DFT results

TiBa₂O₄ (C2/m, #12); HSE06 hybrid DFT; calculated band gap: 5.32 eV
Zn₅Eu (P6/mmm, #191); r2SCAN meta-GGA; shear modulus: 41 GPa; Young's modulus: 104 GPa
ScMgAg (P-62m); r2SCAN meta-GGA; density: 4.73 g/cm³; energy above competing phases: 3 meV/atom; cohesive energy: 3.05 eV/atom; states at Fermi level: 0.84 per eV per atom
FeRbF₄ (P4/mmm, #123); r²SCAN with spin-orbit coupling in second variation; orbital moment of the most magnetic atom in r2SCAN: 0.009 μB
AlRe₅HfLu₂ (P3̄m1, #164); r2SCAN meta-GGA; density: 15.65 g/cm³; cohesive energy: 6.68 eV/atom; states at Fermi level: 0.60 per eV per atom
AlCa₃Sb₃ (C2/m, #12); a learned potential, on a structure that the potential relaxed and DFT didn't; volume by a learned potential, on a structure that it relaxed and DFT didn't: 29.84 Å³ per atom; formation energy by a learned potential, on a structure that it relaxed and DFT didn't: -0.911 eV per atom; energy above rivals by a learned potential, on a structure that it relaxed and DFT didn't: 57 meV per atom
AlMgNaF₆ (I4̄, #82); HSE06 hybrid DFT; calculated band gap: 9.53 eV
MnBaON (P4/nmm, #129), compare: mixture; DFT (PBE); volume in PBE: 15.07 Å³ per atom; formation energy in PBE: -1.352 eV per atom; largest moment on an atom in PBE: 2.98 μB
Fe2O(AsO4) (I41/amd); r²SCANh; density: 4.61 g/cm³
TcAgO₄ (I4̄2m, #121); an optimally tuned hybrid (PBE-based); tuned share of exact exchange at short range: 38.1 %; spread of the Wannier function that it's tuned on: 1.66 Å²
SnGaBa (P3m1, #156); r²SCAN+rVV10; density: 5.74 g/cm³; energy above competing phases: 10 meV/atom; cohesive energy: 3.59 eV/atom; states at Fermi level: 0.43 per eV per atom
Tl4GdTe3 (I4/mcm); r²SCAN+rVV10 (remark: the magnetic order is undecided); net magnetic moment: 0.94 μB per atom
BiBa₃As (Pnma, #62); r2SCAN meta-GGA; net magnetic moment: 0.00 μB per atom
CaS₂O₆ (R3̄m, #166); r2SCAN meta-GGA; density: 2.11 g/cm³; energy above competing phases: 44 meV/atom; cohesive energy: 4.69 eV/atom
WScC₂ (I4₁/amd, #141); DFT (PBE); density: 9.53 g/cm³; energy above competing phases: 32 meV/atom; cohesive energy: 7.42 eV/atom; states at Fermi level: 0.24 per eV per atom
FeLi₃F₅ (I4₁, #80); r²SCAN+U; density: 3.19 g/cm³; energy above competing phases: 72 meV/atom
V₂Co₃O₈ (C2/m, #12); r²SCAN+U; volume: 11.6 Å³ per atom [measured: V2Co3O8 (Cmce): volume = 11.07 Å³/atom (diffraction)]
CaBr₄ (R3̄m, #166); r²SCAN+rVV10; formation energy: -1.31 eV per atom
HgTl₄TeSe₂ (Ibam, #72); HSE06 hybrid DFT; calculated least direct gap: 0.64 eV
MnMgCaN₂ (P3̄m1, #164); r2SCAN meta-GGA; net magnetic moment: 0.00 μB per atom
K₂O (I4₁/amd, #141); r2SCAN meta-GGA; volume: 29.3 Å³ per atom [measured: K2O (Fm-3m): volume = 22.22 Å³/atom (diffraction)]
SnAlPt₂La (P4/nmm, #129); r2SCAN meta-GGA; density: 10.58 g/cm³; energy above competing phases: 78 meV/atom; cohesive energy: 5.49 eV/atom; states at Fermi level: 0.59 per eV per atom
Be₂La₂O₅ (C2/c, #15); the RPA on formation and cohesion (on PBEsol's orbitals); formation energy by the RPA: -3.31 eV per atom
Pt₂TlSe₃ (R3̄m, #166); HSE06 hybrid DFT; calculated band gap: 1.39 eV
cubic Na₃SbSe₄ (I4̄3m, #217); AFQMC on the volume (with the RPA's size correction and r²SCAN+rVV10's curve); volume by AFQMC: 25.74 Å³ per atom; bulk modulus by AFQMC: 23 GPa [measured: volume = 26.38 Å³/atom (diffraction)]
Sc3Zr3C2S4 (P-6m2); r2SCAN meta-GGA; density: 4.78 g/cm³; cohesive energy: 6.36 eV/atom; states at Fermi level: 0.316 per eV per atom
AuK₂Rb₂Sb (P6̄m2, #187); r²SCAN+rVV10; bulk modulus: 15 GPa
CaLiF₃ (R3̄c, #167); DFT (PBE); density: 2.45 g/cm³; energy above competing phases: 57 meV/atom; cohesive energy: 4.87 eV/atom
Au₂NbHf₂Sc (P4/mmm, #123); r2SCAN meta-GGA; formation energy: -0.47 eV per atom
vacancy-ordered double perovskite SnRb₂Br₆; HSE06 hybrid DFT; calculated least direct gap: 2.18 eV
Rb2WNF5 (I4mm); an optimally tuned hybrid (PBE-based, with a spin-orbit correction); calculated excess of the least direct gap over the band gap, by the optimally tuned hybrid: 0.09 eV
Mo3S4 (P-1); r2SCAN meta-GGA; volume: 16.2 Å³ per atom [measured: Mo3S4 (R-3): volume = 18.99 Å³/atom (diffraction)]